Calculated properties

Calculations on Hf2Sn4Ta2O13 (P1) with r2SCAN meta-GGA yield an enthalpy of formation of -2.6 eV atom⁻¹. With r2SCAN meta-GGA, we obtain for I3 K2 Na4 P1 (P-3m1, No. 164) a bulk modulus B0 of 14 GPa. Calculations on Ge1 Mn1 N5 Si2 (P-1, No. 2) with r2SCAN meta-GGA yield a net magnetization of 0.0 μ_B/atom. With r2SCAN meta-GGA, we obtain for the Mn1 Ru1(211) surface (Pm-3m, No. 221) a WF of 4.2 eV. With HSEsol, we obtain for LiBaAs (P-6m2) a calculated direct gap Eg^dir of 1.13 eV, a calculated band gap with SOC of 1.11 eV, a volumetric mass density of 4.62 g cm⁻³ and an energy above the lowest-energy combination of other phases of 44 meV per atom. With r2SCAN meta-GGA, we obtain for Hg1 Pt1 (C2/m, No. 12) an enthalpy of formation of 0.0 eV atom⁻¹. Measurements on Hg1 Pt1 (P4/mmm) find a formation enthalpy of -18.4 kJ/mol (quoted). With r2SCAN meta-GGA, we obtain for rock-salt SrO (Fm-3m) a G-modulus of 60 GPa and a Young's modulus E of 148 GPa. Experimentally, it has a shear modulus of 59.1 GPa (rock salt, single crystal, 298 K, Hill average from single-crystal constants, ultrasonic pulse) and a Young's modulus of 143 GPa (cubic, 293 K, polycrystal average from single-crystal data). Calculations on Be3 P4 Zn3 (Pm, No. 6) with r2SCAN meta-GGA yield a net magnetization of 0.0 μ_B/atom. With r2SCAN meta-GGA, we obtain for B3 Co1 Hf1 Ta2 (Cmcm, No. 63) a mean atomic volume of 11 A^3/atom. Calculations on O4 Tc1 V1 (I41md, No. 109) (ISPIN = 1) with r2SCAN+U yield a G-modulus of 121 GPa and a Young's modulus E of 316 GPa. With r2SCAN+rVV10, we obtain for O25 P12 (P21/m, No. 11) a net magnetization of 0.0 μ_B/atom. With r2SCAN meta-GGA, we obtain for FeSe2 (Pa-3) a volumetric mass density of 7.39 g cm⁻³ and a cohesive energy of 3.51 eV atom⁻¹. Experiment gives it a density of 7.34 g/cm³ (dzharkenite, pyrite type, from X-ray cell). With r2SCAN+U, we obtain for Mn2CrWO6 (P1) a mean atomic volume of 11 A^3/atom. Calculations on Ag2 Ba2 Bi2 Pb1 Sr2 Te6 (R-3m, No. 166) with r2SCAN+rVV10 yield a volumetric mass density of 6.26 g cm⁻³, an energy above the lowest-energy combination of other phases of 68 meV per atom, a cohesive energy of 3.66 eV atom⁻¹ and a DOS at EF of 0.03 per eV per atom. Calculations on Ge1 H6 N2 S3 Zn1 (R3, No. 146) with HSE06 hybrid DFT yield a mean atomic volume of 23 A^3/atom. Calculations on the Cl4 Mn3 Te2(41-1) surface (P21/c, No. 14) with r2SCAN+rVV10 yield a surface energy γ of 0.4 J m⁻².